At the DFT-PBE level, Si (Ia-3) shows a volume per atom of 18.5 A^3/atom. When it is measured, the volume is 18.26 Å³/atom (diffraction).
At the DFT-PBEsol level, ruthenium tungsten niobium oxide (RuW₂NbO₈) (Cmmm, orthorhombic) (remark: doubtful) shows a density of states within about 0.4 eV of the Fermi energy of 0.315 states/eV per atom.
According to DFT-PBEsol, wurtzite zinc selenide ((0001) plane strained biaxially by +0.75%) has a lattice strain Δd/d_0 of the (0001) planes of -0.456 %.
According to DFT-PBE, AlScO3 (P3m1) has a volume per atom of 11.8 A^3/atom. Measurements on AlScO3 (Pnma) find a volume of 9.30 Å³/atom (diffraction).
According to DFT-PBEsol, KScO2 (I41/amd) has a volume per atom of 13.8 A^3/atom.
At the r²SCAN+D3(BJ) level, In2SeS (P-6m2) (-1% biaxial strain in the (0001) plane) shows a lattice strain Δd/d_0 of the (0001) planes of 0.697 %.
According to DFT-r2SCAN, RuPtInSb (Cm) has a cell parameter a of 12.95 Å, a unit cell dimension b of 4.279 Å, a cell length c of 5.598 Å, a mass per unit volume of 11.46 g cm⁻³, an average nearest-neighbor distance ⟨d_NN⟩ of 2.690 Å and an angle β between the conventional lattice vectors a and c of 95.41 °.
At the Stillinger-Weber (force field) level, Zn₅CdS₃Se₃ (Cm, monoclinic) shows an incompressibility of 80 GPa.
According to DFT-PBEsol, AuScO2 (P63/mmc) (+1.5% biaxial strain in the (0001) plane) has a volume per atom of 13.8 A^3/atom.
At the DFT (LDA) level, SnCuPF (P4/mmm) shows a density of states within about 0.2 eV of the Fermi energy of 0.147 states/eV per atom.
According to PBE+D2, ordered MoS₁.₅Se₀.₅ (P3m1, trigonal) has a harmonic mean of the directional hole effective masses of 0.778 m0.
At the DFT-PBEsol level, the Mg-Ag-Sn compound Mg₂AgSn₂ (I4₁/amd, tetragonal) ((100) plane strained biaxially by +0.75%) shows a cell length c of 21.12 Å, a mass per unit volume of 5.617 g cm⁻³, an average nearest-neighbor distance ⟨d_NN⟩ of 2.817 Å, a min. Ag–1NN distance of 2.781 Å, a longest Ag bond length in the first coordination shell of 2.868 Å and a lattice strain Δd/d_0 of the (100) planes of -0.543 %.